Calculated properties

tetragonal ZrMnPt2 (I4/mmm, #139)
functional: r²SCAN
V/N: 16.5 A^3/atom

cubic SnTe
functional: MACE-MPA-0 (machine-learned potential)
V/N: 32.7 A^3/atom
experiment: volume = 31.11 Å³/atom (diffraction)

Al5As4Sb (Imm2)
functional: GGA-PBEsol
V/N: 24.1 A^3/atom

tetragonal Ca2MgZnN (P4/mmm, #123)
functional: r²SCAN
V/N: 20.4 A^3/atom

NiPt5Al2 (I4/mmm)
functional: r²SCAN
V/N: 14.2 A^3/atom

monoclinic TaMoN (Cm, #8)
functional: r²SCAN+D3(BJ)
V/N: 12.5 A^3/atom
experiment: TaMoN (P4/nmm): volume = 12.34 Å³/atom (diffraction)

cubic PtZnIn (F-43m, #216)
functional: GGA-PBEsol
V/N: 19.3 A^3/atom

SiGe2N4 (P21/m)
functional: r²SCAN
V/N: 11.7 A^3/atom